DFT results

formula; symmetry; case; experiment; functional; remark; calculated band gap [eV]
CsCrTe2; R-3m; (11-20) surface, 6.2 Å film; -; HSEsol; -; 0.0
MgHgSe2; Pna21; (100) surface, 11.1 Å film; -; HSE; -; 2.2
In₂CrO₆; I-42m; -; -; GGA-PBEsol; -; 1.7
MgYCu2; Fm-3m; (110) surface, 7.0 Å film; -; MGGAC; -; 0.0
ThAu₂In; Fm-3m; -; -; HSE; -; 0.0
BeAg2SnS4; I-42m; (100) surface, 13.1 Å film; -; HSE; -; 1.6
VNb2TaO8; Imm2; (010) surface, 10.2 Å film; -; HSE; not the ground state; 0.0
Ca₂Ru₄B₂SnSi₃; I4mm; -; -; HSE; -; 0.0
Ta₃NbMn₂; P4/mmm; (110) face, 8.7 Å film; -; DFT-LDA; -; 0.0
VCdI4; C2/m; -; -; HSE06+D3; -; 2.4
MnPd₄; I4/m; (001) face, 3.9 Å film; -; r²SCAN; not the ground state; 0.0
CsInVCl₆; P312; (11-20) face, 13.0 Å film; -; r2SCAN+rVV10; not the ground state; 1.2
LiSr₂RuO₆; I4/m; (100) face, 10.9 Å film; -; HSE; doubtful; 0.7
Sc6RuGa2; P-62m; (10-10) surface, 13.2 Å film; -; HSE12; -; 0.0
Pt₃Cu₂; P-3m1; (10-10) face, 7.0 Å film; -; HISS; -; 0.0
HgZn3SSe3; Cm; (010) surface, 8.0 Å film; -; DFT-LDA; -; 1.4
InAlSe2; P-1; -; -; HSE; -; 0.9
Y3NiAl3Ge2; P-62m; (10-10) surface, 6.0 Å film; -; GAM; -; 0.0
Sn₅GeSi₆C₄; Fmm2; -; -; HSE; -; 0.0
VPd; P4/mmm; (110) face, 5.6 Å film; -; HSE; -; 0.0
Sc₄Ru₃Si; P4/mmm; (110) face, 9.1 Å film; -; HSE; -; 0.0
Al3GaSb4; P-43m; -; -; rSCAN; -; 0.8
MnCoPtGa; F-43m; -; -; MS1; -; 0.0
Ti₄Rh₂Pt₂CuAg₃Al₄; I-42m; -; -; r2SCAN-L; -; 0.0
BaRh2Ge2; I4/mmm; -; -; HISS; -; 0.0
FeRhPd; P4/nmm; (110) face, 3.8 Å film; -; HSE12; -; 0.0
Ti4Ir3; P63/m; (0001) surface, 11.0 Å film; -; HSE12s; -; 0.0
MoCrMnAl; F-43m; -; -; r²SCAN; doubtful; 0.0
hexagonal LaBr₃; P6₃/m; (0001) face, 15.6 Å film; bulk LaBr3 (P63/m): band gap = 5.9 eV; r2SCAN+D4; -; 3.4
Nd₂O₂S; P-3m1; (10-11) face, 6.0 Å film; bulk Nd2O2S (P-3m1): optical gap = 4.28 eV (at an unstated temperature); r²SCAN; doubtful: the cell isn't fully relaxed; 1.1
cubic ZrAl₃; -; (111) face, 9.4 Å film; bulk ZrAl3 (tetragonal, I4/mmm): band gap = 0 eV (a metal, no gap); TASK; -; 0.0
GaAl₃N₃As; P3m1; (11-20) face, 6.5 Å film; -; HSE; -; 1.6